Compound  Space group  Case  Functional  Remark  Result  observed
CsK2OCl  P4/mbm  -  DFT-HSE06  -  formation energy -1.38 eV/atom  -
TaNb7C4  Cm  close pair  MACE-MPA-0 (machine-learned potential)  doubtful: the cells may differ in a second way, such as a distortion that only some of them made, so their differences needn't come from the stated change  interaction energy of the pair (negative for attraction) -0.071 eV  -
RhPtPd4  -  (001) slab, around 13 Å in thickness, indices relative to the ordered structure's axes, outermost Pd exchanged for Ag  vdW-DF-C09  -  work function 4.61 eV  -
CsK2PdF5  P4/mbm  neutral K antisite on the Cs site, simulation box of 36 atoms  DFT-HSE06  -  mean outward shift of the defect site's first shell of neighbours -0.098 Å; largest shift of a host atom 0.125 Å  -
Te2SeO7  Pmn21  -  HSE06+D3(BJ)  -  electron effective mass 1.13 m_e  -
two-layer pseudowollastonite (calcium metasilicate)  C2/c  B dopant on a Si site (site 1 of 2), substitution level 1/6  evGW0@r2SCAN  -  calculated gap between filled and empty levels 4.298 eV  -
RuCo2PtAl4  R-3m  neutral Al antisite on the Pt site, simulation box of 32 atoms  mBEEF  -  density of states within about 0.4 eV of the Fermi level 0.369 states/eV per atom  -
Zr4NbC5  I4/mmm  -  optB86b-vdW  -  formation energy -0.93 eV/atom  -
YSc2N3  P21/m  -  HISS  -  calculated smallest direct gap 1.518 eV; hole mass (harmonic mean over directions) 0.359 m_e  -
Ti2NbVO8(100) surface  Imm2  9.8 Å slab  DFT (LDA)  -  density of states within about 0.2 eV of the Fermi level 0.341 states/eV per atom; spin polarisation near the Fermi level 56.31 %; largest spin moment on one atom 1.984 μB  -
Zr2VTe6  C2/m  -  rVV10  -  formation energy -0.62 eV/atom  -
La2AgP2O(110) surface  C2/m  4.0 Å slab  DFT-HSE06  -  calculated band gap 1.16 eV  -
CoNi2Cu(100) surface  I4/mmm  5.2 Å slab  WC  -  magnetic moment 0.79 μB/atom  -
MgCd4SeTe4  Cm  As dopant on a Te site (site 3 of 4), substitution level 1/12  mBEEF  doubtful: it includes the strain energy of another functional's geometry  substitution energy 2.04 eV  -
Ag3Cu4(010) surface  Cm  6.9 Å slab  DFT-r2SCAN  -  density of states within about 0.2 eV of the Fermi level 0.300 states/eV per atom  -
Ge2Si(001) surface  C2  H-capped slab of thickness 12.1 Å  DFT-r2SCAN  -  calculated band gap 1.65 eV  -
K2SrZn2S4  C2/m  Sb dopant on a S site (3-fold site), substitution level 1/24  DFT-r2SCAN  -  net spin moment of the cell 1 μB; largest spin moment on one atom 0.331 μB  -
Fe4Co  Fmmm  -  DFT-HSE06  -  magnetic moment 2.64 μB/atom  -
ilmenite-type MgGeO3  R-3  (10-11) surface, 12.3 Å film  DFT-HSE06  -  electron affinity 2.77 eV  -
BaPt2InSn(010) surface  P21/m  7.0 Å slab  DFT-PBEsol  -  surface energy 0.86 J/m2  -
RuPt2  I4/mmm  -  DFT-PBEsol  -  density of states within about 0.2 eV of the Fermi level 1.408 states/eV per atom; mean Fermi velocity 4.012 10⁵ m/s  -
Mn2FePd3Ni6  Amm2  neutral Mn antisite on the Pd site (next to 2 Fe, 2 Mn, 6 Ni and 2 Pd), simulation box of 24 atoms  DFT-r2SCAN  -  mean outward shift of the defect site's first shell of neighbours -0.006 Å; largest shift of a host atom 0.069 Å  -
ScBiTe3  -  neutral missing Sc atom in a sheet, simulation box of 35 atoms  WC  doubtful: the moment doesn't fit the electron count, so bands are partly filled on this k-mesh  net spin moment of the cell 2.279 μB; largest spin moment on one atom 0.472 μB  -
Pt7Ag5  C2/m  (001) surface, 13.7 Å film  EAM (force field)  -  surface energy 2.21 J/m2  -
Pb3SrO4  Cmmm  -  DFT-r2SCAN  -  formation energy -1.52 eV/atom  -
Fe5CoNi4  P4/mmm  Zn dopant on a Fe site (site 2 of 3), 20% Zn-doped  DFT-PBEsol  -  lattice constant a 2.495 Å; lattice constant c 17.48 Å; mean distance from the doped site to its 12 nearest neighbours 2.515 Å; change in volume per atom 1.040 %  -
La2IrPd  Fm-3m  -  DFT-r2SCAN  -  volume 23.7 Å³/atom  -
RaPtCl6  R-3m  -  DFT-HSE06  -  calculated band gap 3.04 eV  -
LaRuNiGa2(100) surface  P4/nmm  6.5 Å slab  DFT-r2SCAN  -  mean distance to the nearest neighbour 2.490 Å; distance between the film's outermost nuclei 4.702 Å; shortest distance between two atoms 2.343 Å  -
orthorhombic inverse perovskite Sr3SiO  -  -  DFT-r2SCAN  -  lattice constant a 7.143 Å; lattice constant b 10.09 Å; lattice constant c 7.122 Å  a = 7.12, b = 10.07, c = 7.12 Å (powder X-ray diffraction, on the paper's own axes)
LiTlSe2  I-42d  -  DFT-HSE06  -  calculated smallest direct gap 1.691 eV  -
Ta6NbMo  Cmmm  -  DFT-r2SCAN  -  lattice constant a 6.576 Å; lattice constant b 9.274 Å; lattice constant c 4.639 Å  -